Calculated properties

trigonal selenium by DFT-PBEsol (remark: doubtful: it relaxed to a cell whose proportions differ from the given one's by over 8%) → bulk modulus B 29 GPa [lab value: bulk modulus = 9.097 GPa]
AgInSn intermetallic (#8), (010)-plane biaxial strain: -2% by DFT-PBE → volume per atom 23.4 Å³/atom
zinc blende aluminum arsenide by optB88-vdW → volume per atom 23.9 Å³/atom [lab value: volume = 22.67 Å³/atom (diffraction)]
ordered Ca0.5Sr0.5TiO3 (#123), constrained to the CaSrZr2O6 lattice by DFT-PBE → calculated energy band gap 1.55 eV
Pb2LaNbO6 (lead lanthanum niobium oxide) (#12) by HSE06@PBE → calculated lowest direct band-gap energy E_dir 3.197 eV
Sn3Ge4SeTe6 (#8), (001)-plane biaxial strain: -3% by DFT (r2SCAN) → maximum distance from Se to its first-shell neighbors 3.328 Å, strain along the (001) plane normal 4.333 %
hcp iridium (#194) by GFN1-xTB (tight binding) → Debye characteristic temperature from elastic data 244.5 K [lab value: Ir (phase not stated): Debye temperature = 420 K (low temperature limit)]
ordered AlAs0.5Sb0.5 (#160), (10-10)-plane biaxial strain: +1.6% by DFT-PBEsol → volume per atom 26.6 Å³/atom
Fe2Pt3Ni3 intermetallic (#115) by LDA (VWN) → total magnetic moment per atom 1.13 μB per atom
carbon dioxide (CO2) (#180) by DFT (r2SCAN) → volume per atom 8.1 Å³/atom [lab value: CO2 (Pa-3): volume = 14.82 Å³/atom (150 K, diffraction)]
TiAl3-type VPt3 by PET-OMat-S (machine-learned potential) → volume per atom 14.9 Å³/atom [lab value: volume = 14.58 Å³/atom (diffraction)]
VNb5N6 (vanadium niobium nitride) (#187), (11-20)-plane biaxial strain: +2% by DFT (r2SCAN) → calculated energy band gap 0.00 eV